Calculated properties

At the r2SCAN+rVV10 level, ScGe$_{2}$BiSe$_{5}$ (space group P3m1) shows a lattice constant a of 3.889 Å, a lattice constant c of 17.41 Å, a density of 5.785 g/cm³ and a mean distance to the nearest neighbour of 2.675 Å.
As measured, PtGe (Pnma) has a = 5.75, b = 3.72, c = 6.11 Å (powder, X-ray diffraction, on the paper's own axes). According to r2SCAN, orthorhombic PtGe ((100) plane strained biaxially by +0.75%) has a lattice constant a of 5.731 Å, a lattice constant b of 3.745 Å, a lattice constant c of 6.160 Å, a density of 13.45 g/cm³, a mean distance to the nearest neighbour of 2.481 Å and a shortest distance from Ge to its first shell of neighbours of 2.481 Å.
At the r2SCAN level, RhMgNaH$_{6}$ (space group F-43m) shows a lattice constant a of 6.797 Å, a density of 3.306 g/cm³ and a mean distance to the nearest neighbour of 1.810 Å.
At the r2SCAN level, GaCuCl$_{4}$ (space group I-4) ((001) plane strained biaxially by -1%) shows a lattice constant a of 5.405 Å, a lattice constant c of 10.23 Å, a density of 3.056 g/cm³, a mean distance to the nearest neighbour of 2.217 Å, a shortest distance from Ga to its first shell of neighbours of 2.197 Å and a longest distance from Ga to its first shell of neighbours of 2.197 Å.